First-principles data

We ran r²SCAN on Sn$_3$Ge$_2$SiN$_8$ in R3m, #160 and found that its a is 6.063 Å, its c lattice constant is 14.82 Å, its volumetric mass density is 6.776 g/cm³ and its avg. NN distance r$_{NN}$ is 1.930 Å.

When FeCoPtNi in Pmmm is calculated with GGA-PBEsol, the a is 3.583 Å, the unit-cell parameter b is 3.608 Å, the c lattice constant is 3.685 Å, the volumetric mass density is 12.85 g/cm³, the avg. NN distance r$_{NN}$ is 2.543 Å and the d$_{min}$(Fe–first shell) is 2.543 Å.

Experimentally, LaVO4 (I41/amd) has a = 7.457, c = 6.548 Å (powder). When tetragonal LaVO4 in I41/amd is calculated with HSE, the a is 7.459 Å, the c lattice constant is 6.517 Å, the volumetric mass density is 4.650 g/cm³ and the avg. NN distance r$_{NN}$ is 1.832 Å.

We ran r²SCAN on Co2IrNi3Ga2 in P-4m2 and found that its a is 3.682 Å, its c lattice constant is 6.960 Å, its volumetric mass density is 11.01 g/cm³, its avg. NN distance r$_{NN}$ is 2.510 Å, its d$_{min}$(Co–first shell) is 2.512 Å and its longest Co–X distance (X = first-shell neighbor) is 2.604 Å.

When TaRu2 in P6422 (at 6 GPa) is calculated with r²SCAN, the a is 4.790 Å, the c lattice constant is 6.773 Å, the volumetric mass density is 14.18 g/cm³, the avg. NN distance r$_{NN}$ is 2.636 Å, the d$_{min}$(Ta–first shell) is 2.636 Å and the longest Ta–X distance (X = first-shell neighbor) is 2.787 Å.

We ran HSE06+D3 on Ga$_7$AlTe$_3$Se$_5$ in P3m1, #156 and found that its a is 3.880 Å, its c lattice constant is 33.41 Å, its volumetric mass density is 4.928 g/cm³, its avg. NN distance r$_{NN}$ is 2.497 Å, its d$_{min}$(Se–first shell) is 2.479 Å and its longest Se–X distance (X = first-shell neighbor) is 2.500 Å.

When FePdSe$_4$ in P2$_1$/c, #14 is calculated with r²SCAN, the a is 6.010 Å, the unit-cell parameter b is 6.001 Å, the c lattice constant is 5.964 Å, the volumetric mass density is 7.383 g/cm³ and the avg. NN distance r$_{NN}$ is 2.414 Å.

We ran r²SCAN on Fe$_2$CoPt$_2$Ni$_3$ in Pmmm, #47 (4 GPa) and found that its a is 3.620 Å, its unit-cell parameter b is 3.677 Å, its c lattice constant is 7.258 Å, its volumetric mass density is 12.67 g/cm³, its avg. NN distance r$_{NN}$ is 2.559 Å and its d$_{min}$(Co–first shell) is 2.556 Å.

When SrNiMnGe2 in I-4m2 (-0.5% biaxial strain in the (110) plane) is calculated with GGA-PBEsol, the a is 4.131 Å, the c lattice constant is 10.45 Å, the volumetric mass density is 6.455 g/cm³, the avg. NN distance r$_{NN}$ is 2.564 Å, the d$_{min}$(Ge–first shell) is 2.399 Å and the longest Ge–X distance (X = first-shell neighbor) is 2.399 Å.

Experimentally, Fe2TeO6 (P42/mnm) has a = 4.601, c = 9.087 Å (trirutile). We ran r²SCAN on trirutile iron tellurate and found that its a is 4.627 Å, its c lattice constant is 9.093 Å, its volumetric mass density is 5.720 g/cm³ and its avg. NN distance r$_{NN}$ is 1.942 Å.

We ran r²SCAN on FeAg$_3$F$_7$ in Cmmm, #65 and found that its a is 7.425 Å, its unit-cell parameter b is 10.64 Å, its c lattice constant is 3.902 Å, its volumetric mass density is 5.520 g/cm³, its avg. NN distance r$_{NN}$ is 2.068 Å and its d$_{min}$(Fe–first shell) is 1.920 Å.

As measured, PuSi2 (P6/mmm) has a = 3.884, c = 4.082 Å (β, AlB2 type) and a density of 9.18 g/cm³ (β, pycnometric). We ran GGA-PBEsol on plutonium disilicide in P6/mmm, #191 (remark: not the ground state) and found that its a is 4.049 Å, its volumetric mass density is 9.347 g/cm³ and its avg. NN distance r$_{NN}$ is 2.558 Å.

When La$_2$YScO$_6$ in P$\bar{6}$m2, #187 (-2% strain applied along the [0001] axis) is calculated with HSE, the a is 6.075 Å, the c lattice constant is 6.029 Å, the volumetric mass density is 4.375 g/cm³, the avg. NN distance r$_{NN}$ is 2.244 Å, the d$_{min}$(Sc–first shell) is 2.197 Å and the longest Sc–X distance (X = first-shell neighbor) is 2.197 Å.

When Zn$_5$SeTe$_4$ in Cm, #8 (+1% strain applied along the [001] axis) is calculated with r²SCAN, the a is 14.13 Å, the unit-cell parameter b is 4.256 Å, the c lattice constant is 10.54 Å, the volumetric mass density is 5.540 g/cm³, the avg. NN distance r$_{NN}$ is 2.576 Å and the d$_{min}$(Te–first shell) is 2.635 Å.

When La$_4$AsP$_2$Se in P2/m, #10 is calculated with r²SCAN, the a is 7.470 Å, the unit-cell parameter b is 4.315 Å, the c lattice constant is 7.494 Å, the volumetric mass density is 5.622 g/cm³, the avg. NN distance r$_{NN}$ is 3.025 Å and the lattice angle β of the conventional cell is 109.4 deg.

When GaAl$_4$AsSb$_4$ in Imm2, #44 is calculated with r²SCAN, the a is 4.305 Å, the unit-cell parameter b is 21.51 Å, the c lattice constant is 6.062 Å, the volumetric mass density is 4.376 g/cm³, the avg. NN distance r$_{NN}$ is 2.590 Å and the d$_{min}$(Al–first shell) is 2.471 Å.